chalcopyrite LiGaSe2: calculated and measured properties

### Lattice constant c
| source | value | notes |
|---|---|---|
| DFT (r2SCAN) | 10.83 Å | calculated |
| DFT (PBEsol) | 10.78 Å | calculated |
| hybrid DFT (HSE06) | 10.87 Å | calculated |
| expt. | 10.732 Å | single crystal, 296 K, single-crystal X-ray diffraction |
| expt. | 10.728 Å | powder X-ray diffraction |

### Lattice constant a
| source | value | notes |
|---|---|---|
| hybrid DFT (HSE06) | 5.866 Å | calculated |
| DFT (r2SCAN) | 5.872 Å | calculated |
| DFT (PBEsol) | 5.848 Å | calculated |
| expt. | 5.863 Å | single crystal, 296 K, single-crystal X-ray diffraction |
| expt. | 5.861 Å | powder X-ray diffraction |

### Band gap
| source | value | notes |
|---|---|---|
| DFT (LDA) | 2.12 eV | calculated |
| r2SCAN+rVV10 | 2.72 eV | calculated |
| RS-DDH | 3.47 eV | calculated |
| B3LYP | 3.46 eV | calculated |
| HSE06+D3 | 3.37 eV | calculated |
| HISS | 3.60 eV | calculated |
| PBEsol+D3 | 2.15 eV | calculated |
| MGGAC | 3.55 eV | calculated |
| DFT (r2SCAN) | 2.70 eV | calculated |
| mBJ | 3.34 eV | calculated |
| TM | 2.40 eV | calculated |
| PBE0 | 3.90 eV | calculated |
| GW (G0W0 from r2SCAN) | 3.76 eV | calculated |
| DFT (PBEsol) | 2.12 eV | calculated |
| expt. | 3.3 eV | powder, diffuse reflectance |
| expt. | 3.4 eV | powder, optical band gap |